Calculated properties

cubic CaF6Tc(110) surface (Fm-3m, No. 225) (film thickness 8.8 Å) was studied in HSE06, where its calculated band gap equals 0.00 eV.

Within HSE06, the (100) surface of Ti3PdAl2 (Cmmm) (5.7 Å film) is found to have a calculated band gap of 0.00 eV.

Within LDA, trigonal CdGa2HfO6(10-10) surface (P-3m1, No. 164) (film thickness 5.9 Å) is found to have a calculated band gap of 1.63 eV.

The (100) surface of NaFeF3 (Pnma) (11.3 Å film) was studied in HISS, where its calculated band gap equals 4.57 eV.

Within HSE06, rhombohedral ordered Cd0.8Zn0.2Se(11-20) surface (R3m, No. 160) (film thickness 4.2 Å) is found to have a calculated band gap of 2.85 eV.

The (11-20) surface of Au5In2Sb2 (P-3m1) (8.2 Å film) was studied in r²SCAN, where its calculated band gap equals 0.00 eV.

Within HISS, rhombohedral ordered W1.5Mo1.5Al (R32, No. 155) is found to have a calculated band gap of 0.00 eV.

Within PBEsol+D3(BJ), tetragonal Ag9Cu(101) surface (P4/mmm, No. 123) (film thickness 11.3 Å) is found to have a calculated band gap of 0.00 eV.

Within PBEsol+DMFT, CaNiAgGe (P4/nmm) is found to have a calculated band gap of 0.00 eV.

Within HISS, monoclinic In5Pt (P21/m, No. 11) is found to have a calculated band gap of 0.00 eV.

orthorhombic MoNiO4(110) surface (Cmcm, No. 63) (film thickness 9.4 Å) was studied in optB88-vdW (remark: doubtful: the run may have ended in a false, metastable or unconverged electronic or spin state), where its calculated band gap equals 0.21 eV. Experiment gives bulk MoNiO4 (monoclinic alpha-MoNiO4, C2/m) a band gap of 2.35 eV (powder, UV-Vis absorption).

Within MS0, Ag2InBS4 (I-4) is found to have a calculated band gap of 1.49 eV.